orthorhombic MnRhGe (space group Ima2, orthorhombic) | r²SCAN | atomic volume: 14.7 A^3/atom [lab value: volume 14.71 Å³/atom (diffraction)]
α-calcium pentafluoroaluminate | HSE06 | computed smallest direct gap: 9.64 eV
rhombohedral Mn4O7 (space group R-3, rhombohedral) | r2SCAN+U | computed smallest direct gap: 2.01 eV
rhombohedral Ca2Bi12Se21 (space group R-3, rhombohedral) | r2SCAN+rVV10 | bulk elastic modulus: 36 GPa